compound  space group  case  theory  remark  result  experimental value
alpha-NaFeO2  R-3m  (11-20) surface, 7.6 Å film  PBE  not the ground state  D(E) averaged from about 0.2 eV below to about 0.2 eV above E$_{F}$ 0.280 states/eV per atom  -
ZrHfSe$_{2}$Te$_{2}$  P2/m  -  rev-vdW-DF2  -  atomic volume 28 Å³/atom  -
Li$_{8}$SeS$_{3}$  Pm$\bar{3}$m  -  PBE  -  mean high-frequency relative permittivity 4.005; zero-frequency electronic refractive index (directional average) 2.001; refractive index difference n$_{e}$ − n$_{o}$ 0.000  -
MgZn2Si3N6  P31m  -  PBE  -  mass density 4.128 g/cc; mean NN distance 1.791 Å; cell length a 5.327 Å; lattice parameter c 5.293 Å; mean Zn–neighbor distance (4 nearest neighbors) 2.001 Å; mean Mg–neighbor distance (4 nearest neighbors) 2.015 Å  -
SnHf2SiO8  P2  -  PBE  -  bulk modulus B 196 GPa  -
AgAu$_{5}$  C2/m  -  MACE-MPA-0 (machine-learned potential)  -  ΔH$_{f}$ 0.0 eV per atom  -
Ru$_{4}$NbTaTi$_{2}$  P4/mmm  -  PBE  doubtful  D(E) averaged from about 0.4 eV below to about 0.4 eV above E$_{F}$ 0.843 states/eV per atom  -
TiNbCu2  P4mm  (110) surface, 8.8 Å film  r²SCAN  -  calculated bandgap 0.0 eV  -
GaSc$_{2}$N$_{3}$  Cmc2$_{1}$  -  revPBE  -  ΔH$_{f}$ -1.3 eV per atom  -
Co$_{3}$Fe$_{3}$Mn$_{2}$  R$\bar{3}$m  -  LDA  doubtful: it includes the strain energy of another functional's geometry  mixing energy relative to MnFe$_{3}$ and MnCo$_{3}$ in the R$\bar{3}$m structure -21.07 meV/atom  -
AlGaInBP$_{4}$  Cm  -  PET-MAD-S 1.6+D3(BJ) (machine-learned potential)  -  mixing energy relative to Ga$_{2}$AlBP$_{4}$ and In$_{2}$AlBP$_{4}$ in the Cm structure 5.030 meV/atom  -
3R-molybdenum diselenide  R3m  free-standing 2D crystal, thickness of 3 layers  r2SCAN+rVV10  -  calculated bandgap 1.0 eV  MoSe2 (R3m): optical gap = 1.54 eV (nanostructure, 1 layer, photoluminescence)
alpha-zinc chloride(110) slab  -  slab thickness = 6.2 Å  HSE06@PBE  -  ionisation energy 8.7 eV  -
HfS$_{3}$ (hafnium trisulfide)  P2$_{1}$/m  -  r2SCAN+D3(BJ)  -  cell length a 5.087 Å; length of lattice vector b 3.584 Å; lattice parameter c 8.950 Å; mass density 5.636 g/cc; mean NN distance 2.321 Å; lattice parameter β (conventional cell) 97.34 degrees  a = 5.114, b = 3.608, c = 8.974 Å (monoclinic ZrSe3-type, powder XRD, on the paper's own axes), density = 5.7 g/cm³
SnBiSbTe4  R3m  sheet, 2 layers  LDA  doubtful  electron affinity 4.6 eV  -
orthorhombic platinum silicide(010) slab  Pnma  slab thickness = 3.6 Å  r2SCAN+SOC  doubtful: it includes the strain energy of another functional's geometry  surface formation energy 1.2 J/m²  -
HfZrTiN3  P3m1  Na substituting for Zr, 1 in 4  PBE  -  cell length a 3.164 Å; lattice parameter c 7.710 Å; mean dopant-site bond length (CN = 6) 2.330 Å; change in average atomic volume -0.279 %  -
Y$_{3}$LaN$_{4}$  Pm$\bar{3}$m  -  PET-OMat-S (machine-learned potential)  -  ΔH$_{f}$ -1.6 eV per atom  -
P (phosphorus)  -  antimony at a substitutional site ($\mathrm{Sb_{P}}$) in a sheet, in-plane strain ε$_{xx}$ = ε$_{yy}$ = +0.8%, 12.5% Sb  r²SCAN  doubtful  electron affinity 3.8 eV  -
InBi (indium bismuthide)  P4/nmm  -  AM05  -  D(E) averaged from about 0.4 eV below to about 0.4 eV above E$_{F}$ 0.329 states/eV per atom  -
2H-tin disulfide  -  free-standing 2D crystal, thickness of 3 layers  PBE+D3(BJ)  -  electron affinity 5.2 eV  SnS2 (P-3m1): electron affinity = 4.2 eV
MoSi2-type AlCr$_{2}$  -  silicon replacing aluminum ($\mathrm{Si_{Al}}$), doped with 11.1% silicon  PBEsol  -  cell length a 2.922 Å; lattice parameter c 8.512 Å; mean dopant-site bond length (CN = 14) 2.681 Å; change in average atomic volume -1.087 %  -
PbGe(11$\bar{2}$0) slab  P3m1  slab thickness = 5.8 Å  PBEsol  -  vacuum work function 4.0 eV  -
In3Ga2AlP6  Pm  -  GFN1-xTB (tight binding)  -  bulk modulus B 72 GPa  -